DFT results

austenite (Fe); PBE (remark: not the ground state); crystal density: 8.688 g/cc; mean NN distance: 2.471 Å; a-axis length: 3.495 Å; Fe-site bond length averaged over the 12 nearest neighbours: 2.471 Å; vs measured: density = 7.65 g/cm³ (γ, fcc, high-temperature phase), a = 3.647 Å (γ, fcc, above 912 C)
ordered Na0.5Li0.5Ta0.5Nb0.5Se3 (space group R3); PBE; crystal density: 5.434 g/cc; mean NN distance: 2.521 Å; a-axis length: 6.840 Å; unit-cell parameter c: 17.60 Å; first-shell ⟨d⟩ at the Se site: 2.681 Å
CuTlSn2P4 (space group I-4); PBEsol; crystal density: 5.572 g/cc; mean NN distance: 2.379 Å; a-axis length: 5.727 Å; unit-cell parameter c: 11.44 Å; Tl-site bond length averaged over the 4 nearest neighbours: 2.595 Å
TiSnO4 (space group Cmmm); PBE; crystal density: 5.477 g/cc; mean NN distance: 2.001 Å; a-axis length: 6.705 Å; lattice constant b: 6.730 Å; unit-cell parameter c: 3.098 Å; Ti-site bond length averaged over the 6 nearest neighbours: 1.989 Å
CuAsPCl (space group P3m1); PBE+D3(BJ); crystal density: 4.671 g/cc; mean NN distance: 2.461 Å; a-axis length: 3.559 Å; unit-cell parameter c: 6.641 Å; As-site bond length averaged over the 4 nearest neighbours: 2.527 Å
ordered Sc0.5Al1.5BN3 (space group P3m1); PBE; crystal density: 3.297 g/cc; mean NN distance: 1.752 Å; a-axis length: 3.005 Å; unit-cell parameter c: 14.92 Å; Sc-site bond length averaged over the 4 nearest neighbours: 2.027 Å
In3GaNSb3 (space group Amm2); r²SCAN; crystal density: 5.896 g/cc; mean NN distance: 2.418 Å; a-axis length: 4.221 Å; lattice constant b: 8.635 Å; unit-cell parameter c: 12.26 Å; N-site bond length averaged over the 4 nearest neighbours: 2.299 Å
LuBiAl2O6 (space group P4/mmm); LDA; crystal density: 8.986 g/cc; mean NN distance: 1.973 Å; a-axis length: 3.665 Å; unit-cell parameter c: 7.344 Å; Lu-site bond length averaged over the 12 nearest neighbours: 2.557 Å
orthorhombic PdSe2 (space group Pbca); rVV10; crystal density: 6.904 g/cc; mean NN distance: 2.525 Å; a-axis length: 6.304 Å; lattice constant b: 6.326 Å; unit-cell parameter c: 6.378 Å; Se-site bond length averaged over the 3 nearest neighbours: 2.586 Å; vs measured: density = 6.77 g/cm³ (distorted pyrite-type orthorhombic), a = 5.77, b = 5.91, c = 7.73 Å (orthorhombic puckered pentagonal layered, single crystal, 300 K, Pbca setting, single-crystal X-ray diffraction, on the paper's own axes)
HfSnS4 (space group P-4m2); PBEsol; crystal density: 5.651 g/cc; mean NN distance: 2.501 Å; a-axis length: 4.328 Å; unit-cell parameter c: 6.673 Å; Sn-site bond length averaged over the 4 nearest neighbours: 2.538 Å
ZrN (space group P63/mmc), starting from the P-3m1 structure; PBEsol; crystal density: 7.455 g/cc; mean NN distance: 2.273 Å; a-axis length: 3.158 Å; unit-cell parameter c: 5.429 Å; minimum Zr–neighbor distance d_min: 2.273 Å; vs measured: ZrN (Fm-3m): density = 7.32 g/cm³ (theoretical density)
LiMg2Zn (space group Fm-3m); r²SCAN; crystal density: 2.837 g/cc; mean NN distance: 2.843 Å; a-axis length: 6.567 Å; Zn-site bond length averaged over the 8 nearest neighbours: 2.843 Å
ordered WS0.25Se1.75 (space group P3m1); r2SCAN+D3(BJ); crystal density: 9.045 g/cc; mean NN distance: 2.510 Å; a-axis length: 3.282 Å; unit-cell parameter c: 25.98 Å; W-site bond length averaged over the 6 nearest neighbours: 2.515 Å
hexagonal ZnTe (space group P63mc); PBE; crystal density: 5.457 g/cc; mean NN distance: 2.670 Å; a-axis length: 4.352 Å; unit-cell parameter c: 7.161 Å; Te-site bond length averaged over the 4 nearest neighbours: 2.672 Å; vs measured: a = 4.31, c = 7.09 Å (hexagonal high-temperature form, high-temperature form, above 430 C); ZnTe (F-43m): density = 5.64 g/cm³ (300 K)
TiWAl6 (space group P4/mmm); PBE; crystal density: 5.294 g/cc; mean NN distance: 2.701 Å; a-axis length: 3.820 Å; unit-cell parameter c: 8.461 Å; W-site bond length averaged over the 12 nearest neighbours: 2.802 Å
ordered In0.5Ga0.5S (space group R3m); PBE+D3(BJ); crystal density: 4.348 g/cc; mean NN distance: 2.445 Å; a-axis length: 3.730 Å; unit-cell parameter c: 23.65 Å; S-site bond length averaged over the 3 nearest neighbours: 2.445 Å
CoVSe4 (space group Cmmm); LDA; crystal density: 6.498 g/cc; mean NN distance: 2.333 Å; a-axis length: 7.840 Å; lattice constant b: 8.012 Å; unit-cell parameter c: 3.464 Å; Se-site bond length averaged over the 3 nearest neighbours: 2.360 Å
ordered In0.5Ga0.25Al0.25P (space group Fmm2); PBE; crystal density: 3.985 g/cc; mean NN distance: 2.431 Å; a-axis length: 8.094 Å; lattice constant b: 16.22 Å; unit-cell parameter c: 11.43 Å; P-site bond length averaged over the 4 nearest neighbours: 2.482 Å
Cs2NaAlCl6 (space group Fm-3m); PBEsol; crystal density: 3.304 g/cc; mean NN distance: 2.633 Å; a-axis length: 10.20 Å; Al-site bond length averaged over the 6 nearest neighbours: 2.334 Å
NaLaS2 (space group I41/amd); PBEsol; crystal density: 3.789 g/cc; mean NN distance: 2.854 Å; a-axis length: 5.731 Å; unit-cell parameter c: 12.06 Å; La-site bond length averaged over the 6 nearest neighbours: 2.863 Å
ordered SnCd0.5Hg0.5Te2 (space group Cm); PBEsol; crystal density: 7.139 g/cc; mean NN distance: 2.830 Å; a-axis length: 15.76 Å; lattice constant b: 4.424 Å; unit-cell parameter c: 7.187 Å; cell angle beta (conventional cell): 100.1 deg
siderite (FeCO3) (space group R-3c); PBEsol (remark: not the ground state); crystal density: 4.077 g/cc; mean NN distance: 1.457 Å; a-axis length: 4.671 Å; unit-cell parameter c: 14.99 Å; Fe-site bond length averaged over the 6 nearest neighbours: 2.113 Å; vs measured: density = 3.9 g/cm³ (siderite, given as specific gravity), a = 4.692, c = 15.38 Å (siderite, single crystal, X-ray diffraction)
ZrWN2 (space group R-3m); PBEsol; crystal density: 11.67 g/cc; mean NN distance: 2.194 Å; a-axis length: 3.149 Å; unit-cell parameter c: 15.07 Å; W-site bond length averaged over the 6 nearest neighbours: 2.177 Å
cubic BaTiO3, uniaxial strain ∥ [001]: +1%; PBE; crystal density: 5.901 g/cc; mean NN distance: 2.180 Å; shortest bond length from O to its first coordination sphere: 2.008 Å; maximum distance from O to its first-shell neighbors: 2.034 Å; average strain perpendicular to the loading direction: -0.255 %; vs measured: unstrained BaTiO3 (cubic, Pm-3m): density = 6.017 g/cm³ (above 393 K)
ordered GaSb0.25As0.75 (space group P3m1); PBEsol; crystal density: 5.377 g/cc; mean NN distance: 2.478 Å; a-axis length: 4.073 Å; unit-cell parameter c: 13.44 Å; Sb-site bond length averaged over the 4 nearest neighbours: 2.586 Å
VNbO4 (space group P21); PBEsol; crystal density: 5.752 g/cc; mean NN distance: 1.996 Å; a-axis length: 4.909 Å; lattice constant b: 4.970 Å; unit-cell parameter c: 5.022 Å; cell angle beta (conventional cell): 101.6 deg
ZnAl2Se4 (space group Fmm2); PBE; crystal density: 4.185 g/cc; mean NN distance: 2.442 Å; vs measured: ZnAl2Se4 (I-4): density = 4.37 g/cm³ (direct experimental density, not x-ray)
Ge5STe4 (space group I4/mmm); PBE; crystal density: 5.795 g/cc; mean NN distance: 2.848 Å; a-axis length: 4.191 Å; unit-cell parameter c: 29.55 Å; Ge-site bond length averaged over the 6 nearest neighbours: 2.964 Å
AlGa3P4 (space group P-43m), +3% biaxial strain in the (001) plane; PBEsol; crystal density: 3.593 g/cc; mean NN distance: 2.382 Å; shortest bond length from P to its first coordination sphere: 2.380 Å; maximum distance from P to its first-shell neighbors: 2.385 Å; lattice strain perpendicular to the (001) planes: -2.872 %
HfC (space group P63mc); PBEsol; crystal density: 11.04 g/cc; mean NN distance: 2.182 Å; a-axis length: 3.781 Å; unit-cell parameter c: 9.253 Å; Hf-site bond length averaged over the 4 nearest neighbours: 2.208 Å; vs measured: HfC (cubic, Fm-3m): density = 12.76 g/cm³ (theoretical density)
LaSc2S4I (space group P4/mmm); PBEsol; crystal density: 3.377 g/cc; mean NN distance: 2.583 Å; a-axis length: 4.776 Å; unit-cell parameter c: 10.43 Å; I-site bond length averaged over the 2 nearest neighbours: 2.794 Å
Ga3AlSb4 (space group Pc); LDA; crystal density: 5.353 g/cc; mean NN distance: 2.625 Å; a-axis length: 7.435 Å; lattice constant b: 8.604 Å; unit-cell parameter c: 7.434 Å; cell angle beta (conventional cell): 109.4 deg